crystal & space group & case & method & remark & result & measured \\
\hline
GaInAsSb & Pmm2 & - & PBEsol & - & volume per atom 28.4 A^3/atom & - \\
ZnGeN2 & R3m & - & LDA & doubtful: it includes the strain energy of another functional's geometry & ΔEf -0.29 eV/atom & - \\
AgAu₂Sn & Pmm2 & +1.2% uniaxial strain along [010] & LDA & - & average DOS within approximately ±0.2 eV of the Fermi level 0.300 states/eV per atom & - \\
HgFe₅O₈ & I4̄m2 & - & PBE+U & - & unit cell dimension a 6.150 angstrom; lattice parameter c 8.880 angstrom & - \\
HfSSe & P3m1 & - & PBE+D3(BJ) & - & ΔEf -1.52 eV/atom & - \\
NaNO₂ & Imm2 & -1.2% biaxial strain in the (100) plane & GW (G0W0@PBE) & - & calculated minimum vertical band gap 6.785 eV & unstrained NaNO2 (Imm2): optical gap 3.22 eV (77 K, optical absorption onset) \\
LaLuAl2O6 & R32 & +3% biaxial strain in the (0001) plane & PET-OMAD-S (machine-learned potential) & - & volume per atom 11.1 A^3/atom & - \\
Sn₃S₂Se₄ & C2/m & - & PBE+D3(BJ) & - & volume per atom 24.6 A^3/atom & - \\
WMoS₄ & P6̄m2 & at 1 GPa & PBE+D3(BJ) & - & unit cell dimension a 3.142 angstrom; lattice parameter c 11.95 angstrom; crystal density 6.634 g/cm³; average nearest-neighbor distance 2.400 angstrom; shortest W–X distance (X in the first shell) 2.404 angstrom; maximum first-shell W–neighbour separation r_max 2.404 angstrom & - \\
black As & - & - & PBE+D3(BJ) & - & volume per atom 21.7 A^3/atom & volume 22.43 Å³/atom (diffraction) \\
L10-ordered FePt & - & +1% biaxial strain in the (001) plane & PBE & - & volume per atom 14.2 A^3/atom & unstrained FePt (P4/mmm): volume 13.80 Å³/atom (diffraction) \\
Mn₂BiCl & P6̄m2 & - & LDA & - & maximum site-projected spin moment 4.478 μ_B & - \\
NbMoCN & R3m & - & PET-MAD-S 1.6 (machine-learned potential) & - & ΔEf -0.57 eV/atom & - \\
Mg₃ZnO₄ & Pm3̄m & - & SevenNet-l3i5 (machine-learned potential) & - & volume per atom 9.8 A^3/atom & - \\
HgS & P3₁21 & - & PBE & - & unit cell dimension a 3.965 angstrom; lattice parameter c 9.767 angstrom; crystal density 8.718 g/cm³; average nearest-neighbor distance 2.680 angstrom & a = 4.149, c = 9.495 Å (cinnabar, 298 K, X-ray diffraction), density 8.17 g/cm³ (red, hexagonal, 298 K) \\
GaSb & F4̄3m & on the lattice of InSb & PBE & - & speed of sound (longitudinal, polycrystalline) 3.068 km/s; shear sound speed (polycrystalline) 2.139 km/s; Debye characteristic temperature from elastic data 208.6 K & unstrained GaSb (zincblende, F-43m): Debye temperature 266 K (300 K) \\
B₄N₃P & P6̄m2 & - & RPBE+D3 & - & ΔEf -0.17 eV/atom & - \\
CuZnO₂ & P3m1 & - & r2SCAN & - & frequency of the lowest Γ-point optical mode (negative values denote imaginary frequencies) 79.34 cm-1 & - \\
Cr₃Si & Pm3̄n & at 8 GPa & SevenNet-0 (machine-learned potential) & - & volume per atom 11.1 A^3/atom & Cr3Si (Pm-3n) at ambient pressure: volume 11.81 Å³/atom (diffraction) \\
ScNaF₄ & R3̄m & +2.4% uniaxial strain along [0001] & PBE & - & elastic strain energy 1.073 meV per atom; applied uniaxial stress (σ > 0 for tension) 1.618 GPa & - \\
Cu3Au-type Pt₃Sn & - & - & r2SCAN & - & volume per atom 16.4 A^3/atom & volume 16.00 Å³/atom (diffraction) \\
SnSSe & - & sheet, +1% biaxial strain in its plane & CHGNet 0.3.0 (machine-learned potential) & - & frequency of the lowest Γ-point optical mode (negative values denote imaginary frequencies) 103.7 cm-1 & - \\
elpasolite Cs₂LiYCl₆ & - & - & r2SCAN & - & volume per atom 28.8 A^3/atom & volume 28.82 Å³/atom (diffraction) \\
MoCrSi₂ & P2₁ & - & r2SCAN & doubtful & magnetization M 0.43 μB per atom & - \\
Ge₃Si₃N₈ & R3 & - & PBEsol & - & calculated Eg 2.94 eV & - \\
CoZnAsBr & R3m & -2.4% biaxial strain in the (0001) plane & PBEsol & - & volume per atom 18.8 A^3/atom & - \\
Ru₇Si₄ & P6̄m2 & on the lattice of Ni7Si4 & PW91 & - & average DOS within approximately ±0.4 eV of the Fermi level 0.861 states/eV per atom & - \\
Ta2AsP & P-6m2 & +3% uniaxial strain along [11-20] & PBEsol & - & volume per atom 16.4 A^3/atom & - \\
ScTaFe3Pt3 & P-4m2 & +2% biaxial strain in the (001) plane, other dimensions held & PBE & - & magnetization M 0.71 μB per atom & - \\
TaVCo₆ & P6̄m2 & at 4 GPa & r2SCAN & - & unit cell dimension a 5.014 angstrom; lattice parameter c 4.033 angstrom; crystal density 11.07 g/cm³; average nearest-neighbor distance 2.433 angstrom; shortest Co–X distance (X in the first shell) 2.368 angstrom; maximum first-shell Co–neighbour separation r_max 2.646 angstrom & - \\
WMoN & R3m & at 3 GPa & PBE & - & calculated Eg 0.00 eV & - \\
VTaO₄ & I4̄m2 & -1% biaxial strain in the (110) plane & MACE-MPA-0 (machine-learned potential) & - & elastic strain energy 1.399 meV per atom; avg. in-plane stress (+ = tension) -1.743 GPa & - \\